First-principles data

Task: estimate the PBEsol result for trigonal ZrReSi (P31m, trigonal).
Answer: density of electronic states g(E) within roughly 0.4 eV on either side of the Fermi level 0.270 states/eV per atom

Task: estimate the LDA result for a neutral arsenic-on-sulfur antisite (As_S) (site 4 of 4) in rhombohedral Cu₆Hg₃As₄S₁₂ (R3, rhombohedral) (25-atom host supercell) (remark: doubtful).
Answer: total spin magnetic moment of the cell 0.151 μB and maximum local spin moment 0.039 μB

Task: estimate the rSCAN result for monoclinic LuTaO₄ (C2/m, monoclinic) (remark: doubtful).
Answer: harmonic average of the effective mass of holes over crystal directions 6.555 m_0

Q: What does SevenNet-l3i5 (machine-learned potential) give for neutral hydrogen in an interstitial position (Hᵢ) in diamond-cubic Ge (32-atom supercell, elemental reference states)?
A: The energy of formation is 0.82 eV.

Task: estimate the PBEsol result for a neutral Nb-on-Mo antisite (site 1 of 3) in NbMo3CN3 (P3m1) (32-atom cell).
Answer: average displacement of first-nearest-neighbor atoms away from the defect site 0.021 Å and largest displacement magnitude among host-lattice atoms 0.056 Å

Q: What does HSE06@PBE give for a sheet of ZnI2 (P42/nmc) (3 layers)?
A: The calculated minimum direct band gap is 3.511 eV.
In the lab, bulk ZnI2 (I41/acd) shows a band gap of 4.75 eV.

Task: estimate the MACE-MPA-0 (machine-learned potential) result for tetragonal Sc₂BiO₄Cl (P4/mmm, tetragonal).
Answer: polycrystalline shear modulus in the Voigt-Reuss-Hill approximation 29.05 GPa, polycrystalline Young's modulus (Hill) 78.28 GPa, elastic stiffness c11 153.3 GPa, elastic stiffness c12 90.15 GPa, elastic stiffness c13 42.69 GPa and elastic stiffness c33 127.4 GPa

Task: estimate the PBE result for the (0 1 0) face of orthorhombic W₅Mo (Cmmm, orthorhombic) (slab thickness = 9.0 Å).
Answer: mean distance to the closest neighbouring atom 2.690 Å, film thickness measured between the outermost atomic centers 6.621 Å and minimum nearest-neighbour distance 2.675 Å

Q: What does HSE06@PBE give for the (010) surface of ZnSiS3 (Cc) (11.1 Å film)?
A: The electron affinity (EA) is 3.92 eV.

Task: estimate the PBEsol result for a neutral In vacancy in zinc-blende InAs (F-43m) (32-atom cell, As-rich).
Answer: energy of formation 2.97 eV

Q: What does PBEsol give for the (1 0 0) face of orthorhombic PdNiSi₂ (Pmn2₁, orthorhombic) (slab thickness = 5.1 Å)?
A: The density of electronic states g(E) within roughly 0.2 eV on either side of the Fermi level is 0.386 states/eV per atom.

Task: estimate the PBE result for SnSi5C2 (Cm).
Answer: volume 16.6 Å³/atom

Task: estimate the LDA result for a (101̄0)-oriented film of AuAgSn₂ (approximately 7 Å thick, with Pd on the outermost Sn sites).
Answer: work function Φ 4.83 eV

Q: What does HSE06@PBE give for the (1 1 0) face of cubic InP (F4̄3m, cubic) (slab thickness = 4.2 Å)?
A: The electron affinity (EA) is 3.36 eV.
In the lab, the (110) surface of InP (F-43m) shows an electron affinity of 4.4 eV ((110) face, derived from the photoelectric threshold).

Q: What does HSE06@PBE give for germanium replacing tin (Ge_Sn) in malayaite (CaSnSiO₅) (sublattice concentration 1/4)?
A: The calculated maximum gap around the Fermi energy is 4.963 eV and the calculated ε(lowest unoccupied) − ε(highest occupied) is 4.963 eV.

Q: What does vdW-DF-cx give for cubic Fe (Fm3̄m, cubic) (remark: doubtful)?
A: The volume is 9.9 Å³/atom.
Measurements on it find a volume of 11.58 Å³/atom (diffraction).

Task: estimate the SevenNet-0 (machine-learned potential) result for a neutral missing silicon atom (v_Si) (site 3 of 6) in triclinic ordered Si₀.₅Ge₀.₅ (P1, triclinic) (24-atom supercell, Si-rich conditions) (remark: doubtful: the cell, or its vacuum, may be too small for this result).
Answer: energy of formation 2.34 eV

Q: What does vdW-DF-cx give for rock-salt HfN (Fm-3m)?
A: The density of electronic states g(E) within roughly 0.4 eV on either side of the Fermi level is 0.293 states/eV per atom.

Task: estimate the rev-vdW-DF2 result for a sheet of Ge2SSe (P21/m) (3 layers).
Answer: calculated minimum direct band gap 1.171 eV
Experiment gives bulk Ge2SSe (alloy, Pnma) a smallest direct gap of 1.38 eV (polarised absorption and photoreflectance).

Q: What does SevenNet-l3i5 (machine-learned potential) give for monoclinic ordered GeSn₀.₅Si₁.₅N₄ (C2, monoclinic)?
A: The polycrystalline shear modulus in the Voigt-Reuss-Hill approximation is 95.38 GPa, the polycrystalline Young's modulus (Hill) is 247.6 GPa, the max. Γ phonon freq. (computed cell) is 924.7 1/cm, the mixing energy relative to GeSi₂N₄ and GeSn₂N₄ in the I4̄2d structure is 60.13 meV per atom, the Voigt-Reuss-Hill Poisson ratio ν_VRH is 0.298 and the Vickers hardness predicted by an empirical model is 14.40 GPa.

Q: What does PBEsol give for silver replacing platinum (Ag_Pt) (next to 8 Co and 4 Cu) in tetragonal Co₃Pt₂Cu₃ (P4̄m2, tetragonal) (x_Ag = 25%)?
A: The density of electronic states g(E) within roughly 0.4 eV on either side of the Fermi level is 1.009 states/eV per atom, the near-E_F spin polarization is -64.90 %, the total spin magnetic moment of the cell is 11.21 μB and the maximum local spin moment is 1.714 μB.

Q: What does LDA give for arsenic replacing sulfur (As_S) (next to 3 Mo) in trigonal TiMoS₂Se₂ (P3m1, trigonal) (sublattice concentration 1/8) (remark: doubtful: it includes the strain energy of another functional's geometry)?
A: The energy of substitution is 1.88 eV.

Task: estimate the PBEsol result for the (112̄0) face of rhombohedral ordered Sc₀.₅Ga₀.₅N (R3̄m, rhombohedral) (slab thickness = 7.8 Å).
Answer: electron affinity (EA) 3.22 eV

Task: estimate the PBEsol result for a neutral missing silver atom (v_Ag) in monoclinic Ag₂CO₃ (36-atom host supercell).
Answer: average displacement of first-nearest-neighbor atoms away from the defect site 0.019 Å and largest displacement magnitude among host-lattice atoms 0.480 Å